DFT results

When Zr3CN in R-3, No. 148 is calculated with DFT-PBEsol, the heat of formation is -1.14 eV atom⁻¹.

We ran DFT-r2SCAN on MoCrSi2 in P21 (-0.8% biaxial strain in the (001) plane) (remark: doubtful) and found that its largest on-site spin moment is 1.844 μB.

We ran MACE-MPA-0 (machine-learned potential) on ZnHfO3 in R3c (remark: doubtful; without LO-TO splitting) and found that its highest Γ-point phonon frequency is 723 cm^-1.

When MnFePtNi in Pmmm (+1% biaxial strain in the (100) plane) is calculated with DFT-PBEsol (remark: not the ground state), the largest Fe–ligand distance in the first coordination shell is 2.607 Å and the relative change in the (100) interplanar spacing is -1.116 %.

When In2Ga3P5 in R3m, No. 160 is calculated with DFT-r2SCAN (remark: doubtful: it includes the strain energy of another functional's geometry), the heat of formation is -0.42 eV atom⁻¹.

When CuSiO3 in Pmn21 (at 2 GPa) is calculated with r²SCAN+D4, the mean atomic volume is 11.3 Å³ per atom. In experiments on CuSiO3 (R-3) at ambient pressure, the volume is 15.50 Å³/atom (diffraction).

When Cd2SeTe in P3m1, No. 156 is calculated with DFT (LDA), the stiffness matrix element C44 is 12.50 GPa, the VRH Poisson's ratio is 0.364, the polycrystalline longitudinal elastic wave velocity v_l is 3.430 km s⁻¹, the transverse sound velocity v_t of the polycrystalline aggregate is 1.586 km s⁻¹ and the elastic-constant Debye temperature T_D is 170.3 K.

When HfSiO4 in P63mc is calculated with DFT-r2SCAN (remark: doubtful), the mean atomic volume is 22.9 Å³ per atom. In experiments on HfSiO4 (I41/amd), the volume is 10.73 Å³/atom (diffraction).